First-principles data

Q: What does AM05 give for monoclinic ZnCd$_{3}$S$_{4}$ (No. 6) (P1 chemical order, 42% hetero-pairs)?
A: The volume is 23.7 Å³/atom.

Task: estimate the DFT-PBEsol result for NaCuO (I4/mmm) (-1% biaxial strain in the (001) plane).
Answer: lattice constant a 8.661 Å, lattice constant c 4.716 Å, density 3.850 g/cm³, mean distance to the nearest neighbour 1.989 Å, shortest distance from Na to its first shell of neighbours 2.329 Å and longest distance from Na to its first shell of neighbours 2.369 Å
Experimentally, unstrained NaCuO (I4/mmm) has a = 8.87, c = 4.67 Å (diffraction).

Q: What does DFT-PBE give for PbFCl (F-43m) (remark: without LO-TO splitting)?
A: The highest zone-center phonon is 190 cm-1.

Task: estimate the rev-vdW-DF2 result for orthorhombic Pb$_{3}$Ga$_{8}$ (No. 71).
Answer: density of states within about 0.4 eV of the Fermi level 0.394 states/eV per atom

Q: What does DFT-PBE give for tetragonal lanthanum dicarbide (No. 139)?
A: The density of states within about 0.2 eV of the Fermi level is 0.350 states/eV per atom, the mean Fermi velocity is 7.094 10⁵ m/s, the Drude plasma energy (mean over directions) is 5.604 eV, the Drude plasma energy (in the basal plane) is 5.165 eV, the Drude plasma energy (along c) is 6.392 eV and the resistivity times mean free path, ρλ (mean over directions) is 12.53 10⁻¹⁶ Ω m².

Q: What does DFT-PBE give for monoclinic Ge$_{2}$BiSbTe$_{5}$ (No. 8) (+2% (010) biaxial strain)?
A: The longest distance from Te to its first shell of neighbours is 3.623 Å and the strain normal to the (010) plane is -0.185 %.

Q: What does SevenNet-l3i5 (machine-learned potential) give for monoclinic MgMnTe$_{2}$ (No. 8) (under uniaxial strain of +1.5% in the [001] direction)?
A: The energy relative to the unstrained cell is 1.208 meV/atom and the uniaxial stress, positive in tension is 0.766 GPa.

Q: What does DFT-PBE give for rhombohedral Li$_{4}$Fe$_{3}$CoO$_{8}$ (No. 166) (under uniaxial strain of -0.5% in the [0001] direction)?
A: The density of states within about 0.4 eV of the Fermi level is 0.552 states/eV per atom, the spin polarisation near the Fermi level is 0.93 % and the largest spin moment on one atom is 3.698 μB.